Calculated properties

| compound | space group | system | theory | remark | result | measured |
|---|---|---|---|---|---|---|
| MoSeTe | C2/m | - | HSE06+D3(BJ) | - | theoretical band gap E_g 0.00 eV | - |
| PbBeZnSe3 | No. 156 | - | r2SCAN | - | effective mass of electrons 0.58 mₑ | - |
| ScMoFe | No. 74 | - | PBEsol | - | volume per atom 15.4 Å3/atom | - |
| CuSiBiS | No. 160 | - | MACE-MPA-0+D3(BJ) (machine-learned potential) | - | Hill-averaged shear modulus G_H 20.81 GPa; E_VRH 56.34 GPa; C11 94.28 GPa; C12 50.65 GPa; C13 42.14 GPa; C33 121.3 GPa | - |
| Bi3In3ZrTe8 | No. 166 | - | AM05 | doubtful: it includes the strain energy of another functional's geometry | formation energy -0.35 eV atom⁻¹ | - |
| Xe | Im-3m | at 1 GPa | r2SCAN+D3(BJ) | - | volume per atom 52.0 Å3/atom | - |
| MgNb2Pt9 | No. 123 | - | r2SCAN | - | DOS within ~0.4 eV of E_F 0.479 states/eV per atom | - |
| Pb2H3I | P-3m1 | - | LDA | - | volume per atom 17.7 Å3/atom | - |
| M-niobium(V) oxide | - | [110] axis strained uniaxially by +1% | HSE06 | - | unit-cell edge length a 20.48 Å; unit-cell edge length c 3.775 Å; ρ_calc 4.458 g/cm³; avg. NN distance r_NN 1.848 Å; minimum first-shell coordination distance d_min of O 1.758 Å; maximum first-shell O–neighbour separation r_max 2.010 Å | unstrained Nb2O5 (M, I4/mmm): a = 20.44 Å (single crystal, single-crystal X-ray diffraction), density 4.4 g/cm³ (X-ray density) |
| Ta7In | No. 65 | under 9 GPa | r2SCAN | - | unit-cell edge length a 6.524 Å; b-axis length 12.92 Å; unit-cell edge length c 3.353 Å; ρ_calc 16.24 g/cm³; avg. NN distance r_NN 2.818 Å; minimum first-shell coordination distance d_min of In 2.940 Å | - |
| C10H20MgO12 | No. 2 | under 1.5 GPa | rVV10 | - | volume per atom 8.0 Å3/atom | C10H20MgO12 (P-1) at ambient pressure: volume 8.84 Å³/atom (296 K, diffraction) |
| NbV2Si6 | No. 21 | - | SOGGA | - | DOS within ~0.2 eV of E_F 0.505 states/eV per atom | - |
| magnesium germanium phosphide | No. 122 | - | WC | - | volume per atom 22.0 Å3/atom | - |
| Gd2CN2O2 | No. 164 | (0001) in-plane biaxial strain of +0.75% | PBEsol | - | net magnetization 2.00 μB per atom | - |
| zinc telluride | No. 181 | (11-20) in-plane biaxial strain of -3.6% | HSE06 | - | volume per atom 25.0 Å3/atom | unstrained ZnTe (F-43m): volume 28.22 Å³/atom (diffraction) |
| Ga7P3As3Sb | No. 44 | - | PET-OMAD-S (machine-learned potential) | - | elastic Debye temperature θ_D 322.9 K | - |
| Fe4Cd3Ge | No. 123 | in the Fe4Al3Ge lattice | PBEsol | - | avg. NN distance r_NN 2.433 Å; mean distance d_avg of the 8 nearest atoms from the Cd site 2.503 Å | - |
| Ta2SnO6 | No. 12 | (001) in-plane biaxial strain of -2.4% | DD-RSH-CAM | - | theoretical min. direct gap 4.222 eV | - |
| ordered GeS0.5Se1.5 | No. 8 | - | r2SCAN+D3(BJ) | - | volume per atom 28.5 Å3/atom | - |
| Na2Ge2Se5 | No. 14 | - | r2SCAN+rVV10 | doubtful | hole effective mass (harmonic mean over directions) 2.470 mₑ | - |
| H4FeO2Br2 | No. 12 | - | r2SCAN | - | largest local spin magnetic moment μ_spin 3.514 μB | - |
| NaAlSe2 | No. 122 | - | LDA | - | hole effective mass (harmonic mean over directions) 0.544 mₑ | - |
| LaAsSb | P4/nmm | - | r2SCAN | - | theoretical band gap E_g 0.00 eV | - |
| Mo2Ga2C | P63/mmc | +1.6% uniaxial strain along [0001], other dimensions held | SevenNet-l3i5 (machine-learned potential) | - | strain energy 2.648 meV per atom; σ (uniaxial, tension positive) 3.427 GPa | - |
| MgTeMoO6 | No. 18 | (001) in-plane biaxial strain of +3% | HSE06 | - | theoretical band gap E_g 4.24 eV | - |
| HfZr2Pd4As4 | No. 6 | +2.25% axial strain along [001] at fixed cross-section | mBEEF | doubtful: the average over energy may be far from the value at the Fermi level itself, and can even change the other way | DOS within ~0.4 eV of E_F 0.214 states/eV per atom | - |
| La2CoPtGa4Al8 | No. 139 | - | r2SCAN | - | formation energy -0.67 eV atom⁻¹ | - |
| Hf2TlC MAX phase | - | - | PET-OMat-S (machine-learned potential) | - | formation energy -0.65 eV atom⁻¹ | - |
| MgCuZn2O4 | No. 121 | in the MgCdZn2O4 lattice | PBEsol | - | DOS within ~0.2 eV of E_F 0.692 states/eV per atom; spin polarization near E_F -97.72 %; largest local spin magnetic moment μ_spin 0.562 μB | - |
| LN-type zinc metastannate | - | [1-100] axis strained uniaxially by +1.2% | DSH | - | theoretical min. direct gap 4.032 eV | unstrained ZnSnO3 (R3c): band gap 3.4 eV |
| CsPdO6I | No. 149 | - | LDA | doubtful: it includes the strain energy of another functional's geometry | formation energy -0.88 eV atom⁻¹ | - |
| SrTlO6I | No. 149 | [1-100] axis strained uniaxially by -3% | HSE06 | - | volume per atom 15.2 Å3/atom | - |